Simulation summary

According to GFN1-xTB (tight binding), cubic gallium arsenide (+4.5% shear, axes [110] and [001]) (remark: without LO-TO splitting) has a top zone-centre optical mode of 222 cm⁻¹. In the lab, unstrained GaAs (F-43m) shows a highest zone-centre phonon of 268.2 cm⁻¹ (far-infrared ellipsometry).
According to PBEsol, Sc2O3 in R-3c (at 2 GPa) has a static dielectric constant ε_0 of 19.7. When Sc2O3 (phase not stated) at ambient pressure is measured, the static permittivity is 14 (single crystal, 298 K, 50 Hz to 50 kHz).
According to PET-OMAD-S+D3(BJ) (machine-learned potential), SnPbCs2I6 in Pmc21 has a bulk modulus B of 17 GPa.
According to PBEsol, AlGa2PAs2 in P3m1 (+1.5% equibiaxial strain in (11-20)) (remark: without LO-TO splitting) has a top zone-centre optical mode of 404 cm⁻¹.
At the SevenNet-l3i5 (machine-learned potential) level, Ta4CN3 in Pm-3m shows a lowest ω_opt(Γ) (< 0 if imaginary) of -66.16 cm⁻¹.
According to PET-MAD-S 1.6 (machine-learned potential), Ti2NbHf3C6 in C2/m (-0.5% equibiaxial strain in (001)) has an E_strained − E_unstrained of 0.937 meV/atom and a mean biaxial stress (tension positive) of -2.595 GPa.
At the PBEsol level, NbTiPb2O6 in P4/mmm (pressure: 2.5 GPa) shows a length of lattice vector a of 3.967 Å, a unit cell dimension c of 7.927 Å, a crystallographic density D_x of 8.666 g/cc, an average nearest-neighbor distance of 2.122 Å, a shortest center-to-vertex distance in the O coordination polyhedron of 1.963 Å and a longest O–X distance (X = first-shell neighbor) of 2.001 Å.
According to PBEsol, Au2Ge in P63/mmc has an E_f of 0.07 eV/atom.
According to PET-OMAD-S (machine-learned potential), ordered Hf0.25Zr0.25Ti0.5Si2 in Cm (-0.5% equibiaxial strain in (001)) has an E_strained − E_unstrained of 0.717 meV/atom and a mean biaxial stress (tension positive) of -1.502 GPa.
At the MACE-MPA-0+D3(BJ) (machine-learned potential) level, In5Ga3Te8 in P3m1 (remark: without LO-TO splitting) shows a top zone-centre optical mode of 232 cm⁻¹.
According to PBEsol, Al2Re in P-3m1 has a density of states N(E) averaged over approximately E_F ± 0.2 eV of 0.236 states/eV per atom, an avg. Fermi velocity v_F of 8.011 10⁵ m/s, an elastic stiffness c11 of 344.7 GPa, an elastic stiffness c12 of 127.0 GPa, an elastic stiffness c13 of 84.29 GPa and an elastic stiffness c33 of 419.7 GPa.
According to r2SCAN+rVV10, Pd5Ca in P6/mmm has a V/N of 17.6 A^3/atom. As measured, it has a volume of 16.15 Å³/atom (diffraction).
According to PBE, Al3Ru2Ti3 in Pmm2 (uniaxially strained by +1.6% along [100]) has a V/N of 15.1 A^3/atom.
According to PBE, NiNbSi in P42/mmc has a density of states N(E) averaged over approximately E_F ± 0.4 eV of 0.911 states/eV per atom and a total-energy difference E − E(ordered F-43m) of 283.7 meV/atom.
At the GFN1-xTB (tight binding) level, ordered Zr0.5Ti1.5VN3 in Pmm2 shows a Hill shear modulus of 115.8 GPa, a Hill Young's modulus E_H of 298.1 GPa, a Hill-averaged Poisson ratio of 0.288, a longitudinal wave velocity of the polycrystalline aggregate of 7.607 km/s, a polycrystalline transverse sound velocity of 4.154 km/s and an elastic Debye temperature θ_D of 671.1 K.
According to PET-OMat-S (machine-learned potential), MnNi4 in I4/mmm has a bulk modulus B of 115 GPa.
At the LDA level, ordered LaNi4Al0.5Ga0.5 in P-6m2 shows an E_f of -0.42 eV/atom.
According to PBEsol, cubic potassium niobate (remark: doubtful) has a hole effective mass (harmonic mean over directions) of 1.485 m_0.
At the PBEsol+D3 level, cubic cesium thallium trichloride in Fm-3m (uniaxially strained by -3% along [111]) shows an electron effective mass m* of 0.20 m_0.
According to PBEsol, ordered In0.5Al0.5As in P-6m2 has a density of states N(E) averaged over approximately E_F ± 0.2 eV of 0.483 states/eV per atom and an avg. Fermi velocity v_F of 4.650 10⁵ m/s.
At the PBEsol level, CsNaGeCl6 in F-43m (-0.8% equibiaxial strain in (110)) shows an E_strained − E_unstrained of 0.708 meV/atom and a mean biaxial stress (tension positive) of -0.243 GPa.
According to PBE, PbGe in F-43m has a D(E_F) of 0.148 states/eV per atom and an avg. Fermi velocity v_F of 7.845 10⁵ m/s.
At the PET-OMat-S (machine-learned potential) level, PbSi2 in P3m1 shows a V/N of 27.0 A^3/atom.
According to PET-MAD-S 1.6 (machine-learned potential), Pb2NI in R-3m has an elastic stiffness c44 of 28.84 GPa, a Hill-averaged Poisson ratio of 0.334, a longitudinal wave velocity of the polycrystalline aggregate of 2.985 km/s, a polycrystalline transverse sound velocity of 1.491 km/s and an elastic Debye temperature θ_D of 167.6 K.